When Au4Cu5Sn3 (P3m1) is calculated with PBE, the density of states within about 0.4 eV of the Fermi level is 0.259 states/eV per atom.

When ZrTi3Si8 (Amm2) is calculated with SCAN (remark: doubtful: the average over energy may be far from the value at the Fermi level itself, and can even change the other way), the density of states within about 0.4 eV of the Fermi level is 0.265 states/eV per atom.

We ran PBEsol on Co2Ge8Ni3Pd3 (Pm, monoclinic) (-0.8% (100) biaxial strain) and found that its density of states within about 0.4 eV of the Fermi level is 0.388 states/eV per atom.

We ran LDA on HfMo2Si2Zr (Pmc21, orthorhombic) (+1.6% (001) biaxial strain) and found that its density of states within about 0.4 eV of the Fermi level is 0.500 states/eV per atom.

When Au2CuIn3Sn6 (P3m1, trigonal) (+1.6% (0001) biaxial strain) is calculated with PBE+D3, the density of states within about 0.4 eV of the Fermi level is 0.450 states/eV per atom.

When ordered Hf0.5Zr0.5C (R-3m, rhombohedral) is calculated with PBEsol, the density of states within about 0.4 eV of the Fermi level is 0.155 states/eV per atom.

When Se3Te5V2W2 (P3m1, trigonal) (NSP calculation) is calculated with rev-vdW-DF2 (remark: doubtful), the density of states within about 0.4 eV of the Fermi level is 0.505 states/eV per atom.

When Ru2Zn3 (P4132, cubic) is calculated with MS2, the density of states within about 0.4 eV of the Fermi level is 0.431 states/eV per atom.

We ran PBE on NbMoV2O8 (Pmmm) (-1.6% biaxial strain in the (001) plane) and found that its density of states within about 0.4 eV of the Fermi level is 0.508 states/eV per atom, its spin polarisation near the Fermi level is 56.09 %, its largest spin moment on one atom is 1.218 μB, its energy relative to the unstrained cell is 9.676 meV/atom and its mean in-plane stress, positive in tension is -8.932 GPa.

When LiNaNi4O6 (P-3m1, trigonal) is calculated with LDA, the density of states within about 0.4 eV of the Fermi level is 0.776 states/eV per atom, the spin polarisation near the Fermi level is -7.20 % and the largest spin moment on one atom is 0.842 μB.

When PtSe2 (Pa-3, cubic) (external pressure of 3 GPa) is calculated with PBEsol, the density of states within about 0.4 eV of the Fermi level is 0.563 states/eV per atom.

We ran AM05 on Co6Ge3Si3Zr (P-6m2, hexagonal) (+1.6% strain applied along the [1-100] axis) and found that its density of states within about 0.4 eV of the Fermi level is 0.708 states/eV per atom.

When AuIn4Ni6Pd (Pmm2, orthorhombic) is calculated with AM05, the density of states within about 0.4 eV of the Fermi level is 0.766 states/eV per atom.

We ran AM05 on Mn6SSe4Te (P3m1, trigonal) and found that its density of states within about 0.4 eV of the Fermi level is 0.468 states/eV per atom, its spin polarisation near the Fermi level is -28.63 % and its largest spin moment on one atom is 4.111 μB.

When Fe3SSe2 (P4/nmm, tetragonal) is calculated with LDA, the density of states within about 0.4 eV of the Fermi level is 0.718 states/eV per atom and the largest spin moment on one atom is 0.001 μB.

We ran LAK on C2Hf3N6Nb5 (Amm2, orthorhombic) (+1% (001) biaxial strain) and found that its density of states within about 0.4 eV of the Fermi level is 0.312 states/eV per atom.

We ran PBEsol on CoGe2 (Cmce, orthorhombic) (-0.5% strain applied along the [010] axis) and found that its density of states within about 0.4 eV of the Fermi level is 0.403 states/eV per atom, its energy relative to the unstrained cell is 0.245 meV/atom and its uniaxial stress, positive in tension is -1.036 GPa.

When Cs2LaO8Ta2 (P4/mmm, tetragonal) (+1.6% strain applied along the [100] axis) is calculated with r2SCAN (remark: doubtful: the average over energy may be far from the value at the Fermi level itself, and can even change the other way), the density of states within about 0.4 eV of the Fermi level is 0.381 states/eV per atom.

We ran PBEsol on Cu5Sn2Te7 (C2, monoclinic) (-2% strain applied along the [001] axis) and found that its density of states within about 0.4 eV of the Fermi level is 0.267 states/eV per atom, its energy relative to the unstrained cell is 1.319 meV/atom and its uniaxial stress, positive in tension is -0.804 GPa.

We ran RPBE on Si8Ti3V (Pmm2, orthorhombic) and found that its density of states within about 0.4 eV of the Fermi level is 0.405 states/eV per atom.

When AgMn3N (Pm-3m) is measured, the ordered moment is 3.1 μB (powder, for Mn, 4.2 K, neutron diffraction). We ran PBEsol on AgMn3N (P-4m2, tetragonal) and found that its density of states within about 0.4 eV of the Fermi level is 0.800 states/eV per atom and its largest spin moment on one atom is 3.165 μB.

When ordered W0.5Mo0.5Al5 (P312, trigonal) (+2% biaxial (0001) strain at constant perpendicular cell length) is calculated with PBEsol, the density of states within about 0.4 eV of the Fermi level is 0.205 states/eV per atom, the energy relative to the unstrained cell is 11.12 meV/atom and the mean in-plane stress, positive in tension is 5.630 GPa.

When MoTe4Ti (P-3m1, trigonal) (-2% (0001) biaxial strain) is calculated with rev-vdW-DF2, the density of states within about 0.4 eV of the Fermi level is 0.498 states/eV per atom and the mean in-plane stress, positive in tension is -2.043 GPa.

When CHf2N6Zr5 (Cm, monoclinic) (+2.4% biaxial (001) strain at constant perpendicular cell length) is calculated with PBEsol, the density of states within about 0.4 eV of the Fermi level is 0.308 states/eV per atom, the energy relative to the unstrained cell is 24.98 meV/atom and the mean in-plane stress, positive in tension is 13.57 GPa.